Computed values

Eu2PBr (R-3m) by r2SCAN+rVV10 -> volume 28.3 Å³ per atom; vs observed: volume = 30.39 Å³/atom (diffraction)